DFT results

PET-OMat-S (machine-learned potential) gives Fe3 Ga2 Mn3 (C2/m, No. 12) a bulk modulus K of 142 GPa. PET-OMat-S (machine-learned potential) predicts that Pt3NiGe2Si2 (Pm) has a bulk modulus K of 148 GPa. PBE predicts that ordered Hf0.75Zr0.25N (Pm-3m, No. 221) has a bulk modulus K of 265 GPa. MACE-MPA-0 (machine-learned potential) predicts that Fe1 Ni7 (Fm-3m, No. 225) has a bulk modulus K of 207 GPa. SevenNet-l3i5 (machine-learned potential) predicts that SrPbSn2O6 (Pmn21) has a bulk modulus K of 143 GPa. Tersoff (force field) predicts that Ge5 Si9 (R3m, No. 160) has a bulk modulus K of 89 GPa. LDA gives Ni (Fm-3m) a bulk modulus K of 257 GPa. Experimentally, it has a bulk modulus of 186 GPa (300 K). PET-OMat-S (machine-learned potential) gives Co1 Ir1 Ni1 Pd1 Si8 (R3m, No. 160) a bulk modulus K of 151 GPa. PET-OMat-S (machine-learned potential) gives ZnGeN2 (R-3m) a bulk modulus K of 193 GPa. PET-MAD-S 1.6+D3(BJ) (machine-learned potential) gives ordered In0.5Ga0.5S (R3m, No. 160) a bulk modulus K of 36 GPa. r2SCAN+rVV10 predicts that Pt (Fm-3m) has a bulk modulus K of 284 GPa. Measurements on it find a bulk modulus of 277 GPa (equation of state from compression to 100 GPa). GFN1-xTB (tight binding) gives copper a bulk modulus K of 72 GPa. As measured, it has a bulk modulus of 137.8 GPa. PET-OMat-S (machine-learned potential) predicts that As1 Ga5 N4 (R3m, No. 160) has a bulk modulus K of 124 GPa. PBEsol predicts that Ga1 N2 Y1 (P4/mmm, No. 123) has a bulk modulus K of 164 GPa. PET-MAD-S 1.6 (machine-learned potential) predicts that Rb2Na2Se3S3 (Cm) has a bulk modulus K of 19 GPa. PBEsol predicts that magnesium metasilicate (C2/m, No. 12) has a bulk modulus K of 171 GPa. As measured, MgSiO3 (orthorhombic perovskite, Pnma) has a bulk modulus of 245 GPa (Brillouin spectroscopy). SevenNet-l3i5 (machine-learned potential) gives TiAlO3 (R3c) a bulk modulus K of 209 GPa. GFN1-xTB (tight binding) gives ordered Si0.5Ge0.3Sn0.2 (R3m, No. 160) a bulk modulus K of 72 GPa. PBEsol predicts that ScNi3 (Pm-3m) has a bulk modulus K of 165 GPa. PBE predicts that C1 N3 Ti4 (Pm-3m, No. 221) has a bulk modulus K of 272 GPa. r2SCAN+rVV10 gives iridium a bulk modulus K of 388 GPa. Experiment gives it a bulk modulus of 355 GPa (fcc, 300 K). PBE gives O3 Sn1 Zr1 (Pm-3m, No. 221) a bulk modulus K of 157 GPa. PBEsol predicts that Be3 Se4 Zn1 (P-43m, No. 215) has a bulk modulus K of 76 GPa. optB88-vdW predicts that CsCl-type AlRh has a bulk modulus K of 197 GPa.